NbMoC2 (space group Pmm2), (001) biaxial strain, ε = +0.5% by SCAN -> atomic volume 11.1 Å³ per atom
Bi2P2Te3 (space group R-3m) by DFT-PBEsol -> atomic volume 27.0 Å³ per atom
cubic perovskite lanthanum ferrite, at 2 GPa by SCAN (remark: doubtful) -> atomic volume 11.6 Å³ per atom; vs lab value: LaFeO3 (Pnma) at ambient pressure: volume = 12.11 Å³/atom (diffraction)
α-zirconium, (10-10) biaxial strain, ε = -3% by DFT-r2SCAN -> atomic volume 22.8 Å³ per atom; vs lab value: unstrained Zr (P63/mmc): volume = 23.28 Å³/atom (diffraction)
Cs2PbCdBr6 (space group P4/mmm), at 1.5 GPa by PET-OMat-S (machine-learned potential) -> atomic volume 37.1 Å³ per atom
ordered Ba0.5Ca0.5TiO3 (space group Pm) by rigid-ion Morse (force field) (remark: doubtful) -> atomic volume 12.1 Å³ per atom
Mg2ZrTiO6 (space group I4mm) by DFT-PBEsol -> atomic volume 13.3 Å³ per atom
ordered W0.75Mo0.25Ge0.5Si1.5 (space group C2/m), (100) biaxial strain, ε = -2% by DFT-PBE -> atomic volume 13.6 Å³ per atom
Cs4As3Cl3 (space group Cm), +1% biaxial strain in the (001) plane by DFT-r2SCAN -> atomic volume 42.8 Å³ per atom
ordered Hf0.25Ti0.75O2 (space group C222), (010) biaxial strain, ε = +1.5% by DFT-PBEsol -> atomic volume 12.1 Å³ per atom
MgCu4Sn (space group F-43m), +1% uniaxial strain along [110] by PET-OMat-S (machine-learned potential) -> atomic volume 14.8 Å³ per atom
CaMg4Sc (space group F-43m) by MACE-MPA-0 (machine-learned potential) -> atomic volume 26.0 Å³ per atom